Simulation summary

1. rock-salt SnSb (Fm-3m, cubic), under uniaxial strain of -1% in the [001] direction: MACE-MPA-0 (machine-learned potential) (remark: without LO-TO splitting) ω_max(Γ) 76 cm^-1
2. KMgAs (P4/nmm, tetragonal): RPBE average volume per atom 28.8 A^3/atom
3. ordered ZrS1.5Se0.5 (P3m1, trigonal): PBE+D3(BJ) density ρ 4.344 g/cm^3, average nearest-neighbor distance ⟨d_NN⟩ 2.578 Å, a-axis lattice constant 3.664 Å, cell length c 11.75 Å, mean bond length between the Zr site and its 6 nearest neighbours 2.590 Å
4. cubic WO3: HSE06@PBE computed smallest direct gap 3.172 eV [lab value: WO3 (P21/c): smallest direct gap = 3.5 eV (direct optical gap, photoelectrochemical)]
5. Li2Sn5 (P4/mbm, tetragonal): PBE (remark: doubtful: the k-mesh, or the interpolation on it, may be too coarse) near-Fermi-level density of states (DOS, window half-width ≈ 0.4 eV) 0.341 states/eV per atom
6. CaPdF6 (R-3, rhombohedral): PBE cell length c 14.63 Å, density ρ 3.425 g/cm^3, average nearest-neighbor distance ⟨d_NN⟩ 1.986 Å [lab value: a = 5.19, c = 14.59 Å (LiSbF6 type), density = 3.8 g/cm³ (LiSbF6 type, direct density measurement)]
7. Tl4Ga4S3Se5 (P3m1, trigonal), +1% isotropic strain within the (0001) plane: PBE+D3(BJ) computed energy gap 0.00 eV
8. InAlAsN (Pmm2, orthorhombic), -1.5% isotropic strain within the (001) plane: PET-OMAD-S (machine-learned potential) (remark: doubtful: it relaxed to a cell whose proportions differ from the given one's by over 8%) E(ε) − E(0) 2.888 meV/atom, average in-plane stress (σ_xx + σ_yy)/2 (tensile > 0) -1.670 GPa
9. CuNiF4 (Cmmm, orthorhombic): PBE (remark: doubtful) near-Fermi-level density of states (DOS, window half-width ≈ 0.2 eV) 0.820 states/eV per atom, spin polarization near the Fermi level -24.76 %
10. SmCoCu4Sn (Pnma, orthorhombic): PBE average volume per atom 15.7 A^3/atom
11. normal spinel Mg2TiO4 (Fd-3m), at 10 GPa: HSE06 computed smallest direct gap 6.517 eV
12. AlB2Sb3 (Amm2): rVV10 formation energy per atom 0.76 eV/atom
13. NbO2 (I41/amd, tetragonal): PET-MAD-S 1.6 (machine-learned potential) average volume per atom 11.9 A^3/atom [lab value: NbO2 (I41/a): volume = 11.72 Å³/atom (diffraction)]
14. tetragonal perovskite BaTiO3, (100) biaxial strain, ε_∥ = +1.5%, ε_⊥ = 0: GW (G₀W₀@PBE) computed energy gap 3.31 eV [lab value: unstrained BaTiO3 (P4mm): band gap = 3.25 eV]
15. Ce3SnO8 (C2/m): MACE-MPA-0+D3(BJ) (machine-learned potential) (remark: without LO-TO splitting) ω_max(Γ) 561 cm^-1
16. rhombohedral BiFeO3, under uniaxial strain of +2% in the [0001] direction: r²SCAN (remark: not the ground state) highest spin moment of any atom 4.126 Bohr magnetons, E(ε) − E(0) 1.694 meV/atom, longitudinal stress in uniaxial tension (+) or compression (−) 2.442 GPa [lab value: unstrained BiFeO3 (perovskite, R3c): ordered moment = 3.7 μB (for Fe, neutron diffraction)]
17. GaScIn2N4 (Cm, monoclinic): GW (G₀W₀@PBEsol) computed energy gap 1.69 eV
18. Cu3V2Sb4 (P63/mmc, hexagonal), ε = -2.25% along [1-100], all other strain components zero: r²SCAN average nearest-neighbor distance ⟨d_NN⟩ 2.605 Å, shortest Cu–neighbor distance in the first coordination shell 2.629 Å, largest Cu–ligand distance in the first coordination shell 2.852 Å
19. MgZn2O3 (Imm2, orthorhombic), under 20 GPa: mBJ average electron effective mass 0.39 m_e
20. chalcopyrite MgSiP2 (I-42d, tetragonal): PBEsol energy relative to the Pna21 phase -2.41 meV/atom
21. Sn2GeSi (Cm), +1.6% uniaxial strain along [100]: PBE a-axis lattice constant 22.77 Å, b-axis lattice constant 4.307 Å, cell length c 7.093 Å, density ρ 4.843 g/cm^3, average nearest-neighbor distance ⟨d_NN⟩ 2.562 Å, shortest Si–neighbor distance in the first coordination shell 2.377 Å
22. Lu2GaAlO6 (Cm, monoclinic): MACE-MPA-0 (machine-learned potential) average volume per atom 11.9 A^3/atom
23. CsRbPtI6 (F-43m), -1.6% biaxial strain in the (111) plane: PBEsol (remark: doubtful: the gap is so narrow that the bands may be inverted) hole effective mass (harmonic mean over directions) 0.709 m_e
24. BaSrTi2O6 (Amm2), +2.4% biaxial strain in the (001) plane, other dimensions held: rigid-ion Morse (force field) (remark: doubtful) lowest ω_opt(Γ) (< 0 if imaginary) 101.9 cm^-1
25. Mn2Co3Ni3 (P-4m2, tetragonal): MACE-MPA-0 (machine-learned potential) average volume per atom 11.4 A^3/atom
26. SnGe2O6 (C2, monoclinic), -2% isotropic strain within the (010) plane: PBE average volume per atom 15.2 A^3/atom
27. BP, sheet: PBE conduction band minimum below the vacuum level 4.40 eV
28. CsCu4S3 (P4/mmm, tetragonal), cell parameters taken from RbCu4S3: r²SCAN near-Fermi-level density of states (DOS, window half-width ≈ 0.2 eV) 0.475 states/eV per atom
29. ordered Sn0.5Ge0.5Te (R3m, rhombohedral), +1% isotropic strain within the (0001) plane: PET-MAD-S 1.6 (machine-learned potential) average volume per atom 30.6 A^3/atom
30. BiSbSe2Te (R3m, rhombohedral): SevenNet-l3i5+D3(BJ) (machine-learned potential) (remark: without LO-TO splitting) ω_max(Γ) 180 cm^-1 [lab value: highest zone-centre phonon = 186.6 cm⁻¹ (5 K, polarised Raman scattering)]
31. L12 Fe3Pt (Pm-3m), at 9 GPa: MACE-MPA-0 (machine-learned potential) (remark: without LO-TO splitting) ω_max(Γ) 235 cm^-1
32. TiPtSe2Te2 (Pm, monoclinic): r2SCAN+D3(BJ) (remark: doubtful: it includes the strain energy of another functional's geometry) formation energy per atom -0.67 eV/atom